First-principles data

AlGaSc₂O₆ (space group Cm), ε_[100] = -1%, uniaxial by MACE-MPA-0 (machine-learned potential) => volume 11.0 Å^3/atom
CaPbTi2O6 (space group P4mm), -2.4% uniaxial strain along [110] by LDA => calculated minimum direct band gap 2.608 eV
HgTe (space group P3221), +2% biaxial strain in the (0001) plane by PBE (remark: without LO-TO splitting) => highest-frequency Γ mode without LO–TO splitting 172 cm^-1; vs experiment: HgTe (zinc blende, F-43m): highest zone-centre phonon = 116 cm⁻¹ (film, 1.5 K, resonant Raman scattering)
InAlN₂ (space group Cm) by PBEsol => lowest ω_opt(Γ) (< 0 if imaginary) 92.69 cm^-1